{"compound": "NdCuSi", "space_group": "P4/nmm", "method": "BEEF-vdW", "remark": "doubtful: the cell isn't fully relaxed", "mean atomic volume [Å3/atom]": 20, "experiment": "NdCuSi (P63/mmc): volume 20.01 Å³/atom (diffraction)"}
{"compound": "BaSrCa2Zn4Sn4", "space_group": "C2/m", "method": "PBEsol", "mean atomic volume [Å3/atom]": 26}
{"compound": "Ir2Pt2Ni3Al7", "space_group": "P4/mmm", "method": "HSE06", "mean atomic volume [Å3/atom]": 13}
{"compound": "CdZnS2", "space_group": "Amm2", "method": "SevenNet-0 (machine-learned potential)", "mean atomic volume [Å3/atom]": 20}
{"compound": "SrCaNI", "space_group": "P6_3mc", "method": "PBEsol", "mean atomic volume [Å3/atom]": 24}
{"compound": "BaCu2O2", "space_group": "I4_1/amd", "system": "-3% biaxial strain parallel to (110)", "method": "LDA", "mean atomic volume [Å3/atom]": 15, "experiment": "unstrained BaCu2O2 (I41/amd): volume 16.48 Å³/atom (diffraction)"}
{"compound": "Mg3RuPd2InGa2", "space_group": "Amm2", "method": "r2SCAN+rVV10+SOC", "mean atomic volume [Å3/atom]": 17}
{"compound": "CdHg5S2Se4", "space_group": "P1", "method": "r2SCAN", "mean atomic volume [Å3/atom]": 28}
{"compound": "NaCrHfTe4", "space_group": "Cm", "method": "r2SCAN", "mean atomic volume [Å3/atom]": 31}
{"compound": "Pt2AgAuGa4", "space_group": "Pm", "method": "PBEsol", "mean atomic volume [Å3/atom]": 16}
{"compound": "TaCoTe2", "space_group": "P21/c", "system": "at 4.5 GPa", "method": "r2SCAN+D3(BJ)", "mean atomic volume [Å3/atom]": 20, "experiment": "TaCoTe2 (P21/c) at ambient pressure: volume 22.21 Å³/atom (298 K, diffraction)"}
{"compound": "SrIn2SnO6", "space_group": "R-3", "system": "+1% biaxial strain parallel to (0001)", "method": "r2SCAN", "mean atomic volume [Å3/atom]": 16}
{"compound": "hcp Kr", "space_group": "P63/mmc", "method": "rev-vdW-DF2", "mean atomic volume [Å3/atom]": 46}
{"compound": "Sr2TaNbN2O4", "space_group": "P4cc", "method": "HSE06", "mean atomic volume [Å3/atom]": 13}
{"compound": "Cs2KRbS6", "space_group": "Cm", "method": "r2SCAN", "mean atomic volume [Å3/atom]": 32}
{"compound": "AlAg", "space_group": "Pmma", "method": "MACE-MPA-0 (machine-learned potential)", "mean atomic volume [Å3/atom]": 17, "experiment": "AlAg (R-3m): volume 17.18 Å³/atom (diffraction)"}
{"compound": "B4As3N", "space_group": "P-43m", "method": "LDA", "mean atomic volume [Å3/atom]": 11}
{"compound": "NbWNi2Rh2", "space_group": "Imm2", "method": "HSE06", "mean atomic volume [Å3/atom]": 14}
{"compound": "Zr3Au2In", "space_group": "P4/mmm", "system": "[001] axis strained uniaxially by -1%", "method": "PET-MAD-S 1.6 (machine-learned potential)", "mean atomic volume [Å3/atom]": 20}
{"compound": "In3GaPAs3", "space_group": "P3m1", "system": "+0.75% biaxial strain in the (0001) plane", "method": "PBEsol", "mean atomic volume [Å3/atom]": 26}
{"compound": "LuNb2Al4", "space_group": "I4/mmm", "system": "+3% biaxial strain parallel to (001)", "method": "vdW-DF2", "mean atomic volume [Å3/atom]": 20}
{"compound": "Mo3Fe", "space_group": "Pm-3n", "method": "BEEF-vdW", "mean atomic volume [Å3/atom]": 15}
{"compound": "Sc2PdZn", "space_group": "Fm-3m", "method": "r2SCAN", "mean atomic volume [Å3/atom]": 18}
{"compound": "SrMg2Ag4", "space_group": "I4/mmm", "system": "[110] axis strained uniaxially by +2%", "method": "PBEsol", "mean atomic volume [Å3/atom]": 21}
{"compound": "Zr2Pt3", "space_group": "I4/mmm", "method": "PBEsol", "mean atomic volume [Å3/atom]": 18}
{"compound": "Hg2SnSiP4", "space_group": "Fmm2", "method": "PET-MAD-S 1.6+D3(BJ) (machine-learned potential)", "mean atomic volume [Å3/atom]": 23}
{"compound": "Pb3Be3S2Se4", "space_group": "Cm", "system": "[010] axis strained uniaxially by +0.75%", "method": "PBEsol", "mean atomic volume [Å3/atom]": 24}
{"compound": "Au4MnS4", "space_group": "I-42m", "method": "PBEsol", "mean atomic volume [Å3/atom]": 20}
{"compound": "hexagonal InGaO3", "method": "r2SCAN", "mean atomic volume [Å3/atom]": 12, "experiment": "volume 11.42 Å³/atom (diffraction)"}
{"compound": "AgAlSnS4", "space_group": "C2", "method": "PBEsol", "mean atomic volume [Å3/atom]": 23}
{"compound": "SmFeGe", "space_group": "P4/nmm", "method": "PBEsol", "mean atomic volume [Å3/atom]": 19}
{"compound": "Au6Si", "space_group": "R-3m", "method": "SevenNet-l3i5 (machine-learned potential)", "mean atomic volume [Å3/atom]": 18}